DFT results

orthorhombic Ba2Pd3 (Immm, no. 71)
functional: rev-vdW-DF2+U
theoretical band gap: 0.00 eV

triclinic MgGaAlSeS2Te (P1, no. 1)
functional: HSE06
theoretical band gap: 2.97 eV

monoclinic Mo5Al (P2/m, no. 10)
functional: r²SCAN
lattice constant a: 4.398 Å
lattice constant b: 3.192 Å
lattice constant c: 6.947 Å
density: 9.090 g/cm³
mean distance to the nearest neighbour: 2.695 Å
mean distance from Al to its 14 nearest neighbours: 2.896 Å

monoclinic SrBrI (C2/m, no. 12)
functional: rVV10
lowest optical phonon at the zone centre (negative if imaginary): 23.34 cm⁻¹

tetragonal SrCdO2 (P4/mmm, no. 123), constrained to the SrCaO2 lattice
functional: PBEsol
theoretical band gap: 0.00 eV

monoclinic Pt2Ag5 (C2/m, no. 12)
functional: EAM (force field)
bulk modulus: 130 GPa

tetragonal Sc2PdAu (P4/mmm, no. 123)
functional: HSE06
volume: 18.8 Å³/atom

tetragonal Ca2CdSnN (P4/mmm, no. 123)
functional: AM05
remark: doubtful: it includes the strain energy of another functional's geometry
formation energy: -0.49 eV/atom

trigonal SrSbAsO6 (P312, no. 149)
functional: HSE06
remark: doubtful
hole mass (harmonic mean over directions): 5.075 m_e

rhombohedral GaAsO3 (R3m, no. 160)
functional: PBEsol
remark: without LO-TO splitting
highest zone-center phonon frequency: 744 cm-1

aluminum antimonide (AlSb), under uniaxial strain of -2% in the [111] direction
functional: r²SCAN
energy relative to the unstrained cell: 3.692 meV/atom
uniaxial stress, positive in tension: -2.003 GPa

CaIn2Se4 (I422)
functional: optB88-vdW
hole mass (harmonic mean over directions): 0.602 m_e

CsRb2Na3As2 (R-3m)
functional: vdW-DF3-opt2
volume: 36.9 Å³/atom

CdIr2Sn2 (P-3m1), +2% biaxial strain in the (0001) plane
functional: PBEsol
volume: 19.5 Å³/atom

orthorhombic CsLiAu2F8 (Imm2, no. 44)
functional: r²SCAN
hole mass (harmonic mean over directions): 2.259 m_e

rhombohedral InAlPAs (R3m, no. 160), (0001) plane strained biaxially by +2%
functional: GFN1-xTB (tight binding)
volume: 24.2 Å³/atom

trigonal Pb2GeSi (P3m1, no. 156)
functional: r²SCAN
theoretical band gap: 0.00 eV

tetragonal RuRh2 (I4/mmm, no. 139)
functional: r²SCAN
resistivity from phonons at 300 K (in the basal plane): 6.442 μΩ cm
resistivity from phonons at 300 K (along c): 9.341 μΩ cm
electron-phonon coupling constant λ: 0.435
electrons' mean free path at 300 K: 7.555 nm

hexagonal strontia (SrO) (P63/mmc, no. 194)
functional: r²SCAN
volume: 20.3 Å³/atom
experiment: SrO (Fm-3m): volume = 17.01 Å³/atom (diffraction)

orthorhombic RbCN (Pmmn, no. 59)
functional: PBEsol
transverse speed of sound in a polycrystal: 1.338 km/s
elastic Debye temperature: 152.4 K

monoclinic La6As2SbBi3 (C2/m, no. 12)
functional: r²SCAN
shortest distance from La to its first shell of neighbours: 3.128 Å
longest distance from La to its first shell of neighbours: 3.335 Å

tetragonal NaLi2AgI4 (I-42m, no. 121), -4.5% strain along the [110] axis, no transverse cell relaxation
functional: HSE06
theoretical smallest direct gap: 4.183 eV

rhombohedral Al5N2P3 (R3m, no. 160)
functional: PBEsol
formation energy: -0.61 eV/atom

SrRu2O6 (P-31m), -4.5% biaxial strain in the (0001) plane
functional: LDA
energy relative to the unstrained cell: 39.56 meV/atom
mean in-plane stress, positive in tension: -9.769 GPa